crystal; symmetry; system; theory; remark; result; experiment
hexagonal TaN; P6_3mc; -; DFT (LDA); doubtful; average vF 3.367 10⁵ m/s; -
tetragonal CrZr2N3; I4/mmm; -; DFT-PBE; -; ΔHf -1.3 eV per atom; -
B2 NiZn; -; -; DFT-PBEsol; -; volume per atom 11 Å³ per atom; volume = 12.30 Å³/atom (diffraction)
Sr3VSbBi2; Cmce; -; DFT-PBE; -; net magnetic moment μ 0.3 μ_B/atom; -
monoclinic Ta3Nb3As2P4; Cm; -; DFT-PBE; -; "a 12.02 Å; b 3.363 Å; lattice parameter c 10.21 Å; crystal density 9.190 g/cm3; avg. NN distance rNN 2.552 Å; lattice angle β of the conventional cell 106.5 °"; -
Sc2Ru3Pd3C2; P-4m2; -; DFT-PBE; -; D(E) averaged from about 0.2 eV below to about 0.2 eV above EF 0.551 states/eV per atom; -
tetragonal Zr4Cr2C3N3; P4mm; ferromagnetically ordered; DFT-PBE; -; "D(E) averaged from about 0.4 eV below to about 0.4 eV above EF 0.382 states/eV per atom; near-EF spin polarization 34.97 %; maximum local spin moment 2.480 μ_B"; -
rhombohedral Pb2BiTaO6; R-3; uniaxially strained by -1% along [11-20]; MACE-MPA-0 (machine-learned potential); -; volume per atom 16 Å³ per atom; -
tetragonal Fe4Co3Ni; P4/mmm; -; MACE-MPA-0 (machine-learned potential); -; ΔHf 0.0 eV per atom; -
rhombohedral SnSi7C8; R3m; +3% biaxial strain in (0001), no Poisson relaxation; DFT-PBE; -; calculated energy band gap 1.0 eV; -
3C-SiC; -; (001) in-plane biaxial strain of -3%; SCAN; -; volume per atom 10 Å³ per atom; unstrained SiC (F-43m): volume = 10.35 Å³/atom (diffraction)
CdTe; -; -; rSCAN; -; calculated energy band gap 1.1 eV; band gap = 1.44 eV (cubic, direct)
spinel ZnCr2O4; -; ferromagnetically ordered; PBEsol+U; -; maximum local spin moment 2.723 μ_B; -
beta-PbF2; -; -; GW (G₀W₀@PBE); -; calculated energy band gap 6.5 eV; band gap = 5.84 eV (298 K, reflectance)
trigonal Ga5Al5C6As2; P3m1; (0001) in-plane biaxial strain of +1%; DFT-PBEsol; -; "D(E) averaged from about 0.4 eV below to about 0.4 eV above EF 0.103 states/eV per atom; half-trace of the in-plane stress tensor (compression negative) 2.788 GPa"; -
hexagonal MoRu2Co; P-6m2; -; LAK; -; "D(E) averaged from about 0.2 eV below to about 0.2 eV above EF 0.873 states/eV per atom; near-EF spin polarization -24.92 %; maximum local spin moment 1.975 μ_B"; -
monoclinic ZnCd3S4; Cm; uniaxially strained by +2% along [001]; DFT-PBEsol; -; calculated minimum direct band gap 1.141 eV; -
orthorhombic SnSi7; Amm2; (001) in-plane biaxial strain of +1%; LAK; -; calculated minimum direct band gap 0.839 eV; -
rhombohedral BaCaF2Br2; R3m; -; DFT-PBE; -; calculated energy band gap 4.8 eV; -
MoSi2-type Hf2Cu; I4/mmm; (001) in-plane biaxial strain of +1.6%; LDA+SOC; -; "D(E) averaged from about 0.2 eV below to about 0.2 eV above EF 0.561 states/eV per atom; average vF 3.689 10⁵ m/s"; -
rhombohedral Y4AgHg2In; R-3m; -; DFT-PBEsol; -; "D(E) averaged from about 0.2 eV below to about 0.2 eV above EF 1.042 states/eV per atom; Hill-averaged shear modulus GH 27.18 GPa; E_Hill 72.37 GPa; elastic constant C11 116.2 GPa; elastic constant C12 54.84 GPa; elastic constant C13 44.76 GPa"; -
LaCu2Si; R-3m; -; PET-OMat-S (machine-learned potential); -; frequency of the lowest Γ-point optical mode (negative values denote imaginary frequencies) 105.9 cm-1; -
orthorhombic HfTi3O8; Cmmm; (100) in-plane biaxial strain of -3%; GFN1-xTB (tight binding); -; volume per atom 9 Å³ per atom; -
orthorhombic AuAgHg2; Pmm2; (001) in-plane biaxial strain of -0.75%; vdW-DF-cx; doubtful: it includes the strain energy of another functional's geometry; energy difference ΔE with respect to the unstrained lattice 1.366 meV atom⁻¹; -
monoclinic B3Al5N8; Cm; -; DFT-PBEsol; -; ⟨dNN⟩ (B site, 4-fold coordination) 1.660 Å; -
hexagonal TaW2N3; P-6m2; (0001) in-plane biaxial strain of -2%; DFT (LDA); -; volume per atom 10 Å³ per atom; -
monoclinic Mo4SeTe7; Pm; -; DFT (LDA); -; hole effective mass mh* harmonically averaged over directions 1.798 mₑ; -
monoclinic Mn3NiF8; P2/m; -; DFT-PBEsol; -; volume per atom 12 Å³ per atom; -
CdSbSnBr; Pmmn; -0.75% uniaxial strain along [010]; DFT-PBEsol; -; "a 4.105 Å; b 4.220 Å; lattice parameter c 12.61 Å; crystal density 6.582 g/cm3; avg. NN distance rNN 3.028 Å; shortest center-to-vertex distance in the Cd coordination polyhedron 2.945 Å"; -
monoclinic Li2ScSbS4; C2/m; -; DFT-PBEsol; -; calculated minimum direct band gap 1.375 eV; -
trigonal SnSi3; P3m1; constrained to the GeSi3 lattice; GFN1-xTB (tight binding); -; frequency of the lowest Γ-point optical mode (negative values denote imaginary frequencies) 18.32 cm-1; -
Si2CGe; Cm; -0.5% biaxial strain in the (001) plane; rVV10; doubtful; energy difference ΔE with respect to the unstrained lattice -0.068 meV atom⁻¹; -